Simulation summary

Q: What does HSE06@PBE give for HfSi₂O₆ (C222, no. 21)?
A: The calculated band gap is 6.6 eV.

Q: What does GGA-PBE give for KInH2O2 (Amm2) (at 6 GPa)?
A: The calculated density is 3.920 g/cm³, the avg. NN distance rNN is 1.426 angstrom and the average In-site bond length (10 nearest neighbors) is 2.732 angstrom.

Task: estimate the DFT-LDA result for a 2D slab of platinum disulphide (PtS₂).
Answer: E_vac − E_VBM 6.5 eV

Q: What does r²SCAN+D3(BJ) give for PbBeN₂ (P6̄m2, no. 187) (remark: doubtful: it includes the strain energy of another functional's geometry)?
A: The enthalpy of formation is 1.2 eV atom⁻¹.

Task: estimate the GGA-PBEsol result for AlGa₃N₃As (P3m1, no. 156).
Answer: calculated band gap 0.0 eV

Task: estimate the r²SCAN+D3(BJ) result for niobium(IV) bromide (NbBr₄) (C2/m, no. 12) (+4.5% equibiaxial strain in (100)).
Answer: unit-cell parameter a 12.36 angstrom, length of lattice vector b 7.484 angstrom, c lattice constant 9.060 angstrom, calculated density 4.560 g/cm³, avg. NN distance rNN 2.541 angstrom and shortest Br–neighbor distance in the first coordination shell 2.462 angstrom
Experiment gives NbBr4 (C2/m) b = 7.182 Å (298 K, powder X-ray diffraction, on the paper's own axes). Experiment gives unstrained NbBr4 (phase not stated) a density of 4.72 g/cm³.

Q: What does GGA-PBEsol give for Zn3Al2Ge3N8 (Cmm2) (at 2.5 GPa)?
A: The d_max from N to its first coordination shell is 2.164 angstrom and the (V − V0)/V0 is -1.391 %.

Q: What does GGA-PBE give for SnZrHfSe₆ (P3m1, no. 156)?
A: The N(E) within ~0.2 eV of EF is 0.388 states/eV per atom.

Task: estimate the GGA-PBE result for In (Im-3m).
Answer: N(E) within ~0.2 eV of EF 0.471 states/eV per atom, average electron speed at the Fermi level 14.91 10⁵ m/s, C11 33.64 GPa, C12 34.23 GPa and C44 8.75 GPa

Q: What does GGA-PBEsol give for ordered In₀.₂₅Ga₀.₂₅Al₀.₅Sb (P3m1, no. 156) (-3% equibiaxial strain in (0001)) (remark: without LO-TO splitting)?
A: The highest-frequency Γ mode without LO–TO splitting is 328 cm⁻¹.

Q: What does GGA-PBEsol give for CdKCsSe₂ (P4̄m2, no. 115) (cell parameters taken from CsKMgSe₂)?
A: The avg. NN distance rNN is 2.976 angstrom and the average Cd-site bond length (4 nearest neighbors) is 2.766 angstrom.

Task: estimate the GGA-PBE result for Hg₆Si₂O₇ (C2/m, no. 12) (uniaxially strained by +1% along [010], zero transverse strain).
Answer: hole conductivity effective mass (directional harmonic mean) 0.689 m0

Task: estimate the PBE0 result for Al4TeSe2S (P3m1) (+1.5% biaxial strain in the (0001) plane).
Answer: calculated minimum direct band gap 2.817 eV

Q: What does GGA-PBE give for Sn2GeSi (R3m)?
A: The unit-cell parameter a is 4.335 angstrom, the c lattice constant is 21.24 angstrom, the calculated density is 4.873 g/cm³ and the avg. NN distance rNN is 2.544 angstrom.

Task: estimate the GGA-PBEsol result for ordered Ga₀.₃₇₅Al₀.₆₂₅N (P3m1, no. 156) (ordered, space group P3m1, 12% unlike pairs).
Answer: calculated band gap 2.7 eV

Q: What does LAK give for PbCu₂GeS₄ (I4̄, no. 82) (+1.2% equibiaxial strain in (001))?
A: The calculated band gap is 1.1 eV.
Measurements on unstrained PbCu2GeS4 (trigonal) find a band gap of 1.55 eV.

Q: What does PET-MAD-S 1.6 (machine-learned potential) give for Hf₂TaC₃ (Immm, no. 71) (remark: without LO-TO splitting)?
A: The highest-frequency Γ mode without LO–TO splitting is 608 cm⁻¹.

Task: estimate the DFT-LDA result for ordered In₀.₁₂₅Ga₀.₈₇₅As (P3m1, no. 156).
Answer: calculated density 5.488 g/cm³, avg. NN distance rNN 2.444 angstrom, unit-cell parameter a 3.990 angstrom, c lattice constant 26.38 angstrom and average As-site bond length (4 nearest neighbors) 2.454 angstrom

Task: estimate the DFT-LDA result for TaHfSi₄ (F222, no. 22) (remark: doubtful: it includes the strain energy of another functional's geometry).
Answer: enthalpy of formation -0.6 eV atom⁻¹

Q: What does PW91 give for SiIn (I-4m2)?
A: The N(E) within ~0.2 eV of EF is 0.498 states/eV per atom and the average electron speed at the Fermi level is 10.03 10⁵ m/s.

Task: estimate the BLYP result for a sheet of Ge (remark: without LO-TO splitting).
Answer: highest-frequency Γ mode without LO–TO splitting 295 cm⁻¹

Q: What does DFT-LDA give for sphalerite (zinc monosulfide) (ε_[111] = +2%, uniaxial)?
A: The average volume per atom is 19 Å³ per atom.
Measurements on unstrained ZnS (F-43m) find a volume of 20.51 Å³/atom (diffraction).

Q: What does GGA-PBE give for 21R-SiC (R3m)?
A: The unit-cell parameter a is 3.095 angstrom, the c lattice constant is 53.14 angstrom, the calculated density is 3.172 g/cm³, the avg. NN distance rNN is 1.895 angstrom, the shortest Si–neighbor distance in the first coordination shell is 1.894 angstrom and the d_max from Si to its first coordination shell is 1.903 angstrom.
Experiment gives it a = 3.08, c = 52.89 Å (21R). Experiment gives SiC (phase not stated) a density of 3211 kg/m³.

Q: What does GGA-PBE give for TiVO4 (Pc) (+2.25% biaxial strain in the (001) plane)?
A: The unit-cell parameter a is 5.617 angstrom, the length of lattice vector b is 4.714 angstrom, the c lattice constant is 5.410 angstrom, the calculated density is 4.187 g/cm³, the avg. NN distance rNN is 1.847 angstrom and the shortest V–neighbor distance in the first coordination shell is 1.834 angstrom.